DFT results

PBE+U run on rhombohedral Mn2PCl (R-3m), 3 GPa finished: computed band gap = 1.9 eV
PBE run on Re2Pb (I4/mmm) finished: average volume per atom = 19 Å³ per atom
MACE-MPA-0+D3(BJ) (machine-learned potential) run on orthorhombic strontium zirconate (Pnma) finished: E − E(Pm-3m) = -62.63 meV/atom
CHGNet 0.3.0 (machine-learned potential) run on cubic manganese telluride (MnTe) (Fm-3m) finished: average volume per atom = 24 Å³ per atom [measured: MnTe (P63/mmc): volume 25.25 Å³/atom (diffraction)]